DFT results

RbTcO4 (rubidium pertechnetate) (I41/a, tetragonal) (P = 3 GPa) was studied in r²SCAN, where its me* equals 2.32 mₑ.
Within PET-OMat-S (machine-learned potential), RuCoAl2 (Fm-3m, cubic) is found to have a ΔEf of -0.6 eV atom⁻¹.
ZrOS (P213) (-0.75% uniaxial strain along [111]) was studied in GGA-PBE, where its strain energy per atom equals 0.395 meV per atom and its tension-positive uniaxial stress equals -1.069 GPa.
Within GGA-PBE, WVS4 (Cmmm, orthorhombic) is found to have a calculated energy band gap of 0.0 eV.
Within GGA-PBE, Sb2S2Te (I4/mmm, tetragonal) (P = 4 GPa) (remark: doubtful) is found to have a density of states within about 0.2 eV of the Fermi energy of 0.111 states/eV per atom.
TlBiO3 (Pbcm, orthorhombic) was studied in HSE06 (remark: doubtful: the step to a band edge, which was taken from another method's bands, may not hold here), where its calculated direct gap Eg,dir equals 1.058 eV.
OsRh3B8 (Amm2, orthorhombic) was studied in rev-vdW-DF2, where its density of states within about 0.4 eV of the Fermi energy equals 0.408 states/eV per atom.
Within PBE+U, CdV2F12 (I-42d) is found to have a maximum local spin moment of 0.000 μB.
Within SevenNet-l3i5 (machine-learned potential), Cr2FeRuN (P4/mmm) is found to have a V/N of 11 Å3/atom.
Within PET-OMat-S (machine-learned potential), AgTlSe2 (I41/amd) is found to have a B0 of 49 GPa.
MgCdZnTe3 (P3m1, trigonal) was studied in GGA-PBE, where its B0 equals 37 GPa.
Within PBE+D3(BJ), MoReS3Te (P3m1) (at 2 GPa) is found to have a V/N of 18 Å3/atom.
NaInI2O6 (Pc) was studied in GGA-PBEsol, where its V/N equals 21 Å3/atom.
H4MnO2BrCl (Cm, monoclinic) was studied in HSE06, where its maximum local spin moment equals 4.599 μB.
Within GGA-PBE, Pt2MnSe3 (P-3m1) is found to have a density of states within about 0.4 eV of the Fermi energy of 0.299 states/eV per atom, a spin polarisation of the electronic states near the Fermi level of -38.26 % and a maximum local spin moment of 4.309 μB.
TaTiS2Se2 (C2/m) (+1.5% biaxial strain in the (100) plane, other dimensions held) was studied in PBE+D3(BJ), where its density of states within about 0.2 eV of the Fermi energy equals 0.437 states/eV per atom, its strain energy per atom equals 4.606 meV per atom and its average in-plane stress (σxx + σyy)/2 (tensile > 0) equals 2.567 GPa.
Within GGA-PBE, a nanosheet of BiSbIBr5 (+0.75% equibiaxial in-plane strain) is found to have a ⟨dNN⟩ of 2.879 Å, a vertical distance between the top and bottom atoms of 3.538 Å, a smallest first-neighbour distance of antimony of 2.818 Å and a longest Sb bond length in the first coordination shell of 3.053 Å.
Within BLYP, SnSi6Ge7 (C2) (+1% biaxial strain in the (100) plane) is found to have a calculated direct gap Eg,dir of 0.920 eV.
Within GGA-PBEsol, ordered Al0.5In0.5CuO2 (C2/m, monoclinic) is found to have a V/N of 12 Å3/atom.
Within GGA-PBEsol, Tl3Cu5O4 (Cm) is found to have a ΔEf of -0.4 eV atom⁻¹.
Within HSE06@PBE, Pt4S5Se3 (Cm) is found to have a calculated energy band gap of 1.4 eV.
Within GGA-PBE, ordered W0.5Mo0.5N (Cc, monoclinic) ((001)-plane biaxial strain: -2%) is found to have a V/N of 10 Å3/atom.
Within GGA-PBE, rocksalt scandium monoantimonide is found to have a density of states within about 0.2 eV of the Fermi energy of 0.181 states/eV per atom and a mean Fermi velocity ⟨vF⟩ of 7.012 10⁵ m/s.
CdI2-type stannic selenide ((0001)-plane biaxial strain: -3%) was studied in PBE+D3(BJ) (remark: without LO-TO splitting), where its highest Γ-point phonon frequency equals 257 1/cm.
Within PET-OMat-S (machine-learned potential), HfTi4V2N7 (R3m, rhombohedral) ((0001)-plane biaxial strain: -2.25%) is found to have a strain energy per atom of 13.91 meV per atom and an average in-plane stress (σxx + σyy)/2 (tensile > 0) of -10.32 GPa.
YScGa2N4 (R3m) was studied in GGA-PBEsol, where its V/N equals 11 Å3/atom.
WReO6 (P4/mmm, tetragonal) was studied in vdW-DF-cx, where its V/N equals 14 Å3/atom.
calcite-type scandium orthoborate was studied in GGA-PBE, where its cell length a equals 4.791 Å, its unit cell dimension c equals 15.45 Å, its theoretical density equals 3.367 g/cm3, its ⟨dNN⟩ equals 1.538 Å, its smallest first-neighbour distance of boron equals 1.387 Å and its longest B bond length in the first coordination shell equals 1.387 Å. Experiment gives ScBO3 (R-3c) a = 4.75, c = 15.27 Å (calcite type) and a density of 3.45 g/cm³ (calcite type).
Within GGA-PBE, ilmenite-type zinc metatitanate is found to have a V/N of 11 Å3/atom.
Within GGA-PBE, Pb2TiSnO6 (Fm-3m, cubic) (+1% uniaxial strain parallel to [110]) is found to have a strain energy per atom of 0.340 meV per atom and a tension-positive uniaxial stress of 1.176 GPa.
ordered Ba0.5Sr0.5TiO3 (Pm, monoclinic) (P = 2 GPa) was studied in PBE0, where its calculated energy band gap equals 4.3 eV. In experiments on Ba0.5Sr0.5TiO3 (alloy, Pm-3m), the band gap is 3.46 eV (film, optical absorption edge).
A nanosheet of TiSTe (uniaxial strain εxx = +2%, x ∥ shortest lattice vector) was studied in GGA-PBE, where its calculated energy band gap equals 0.0 eV.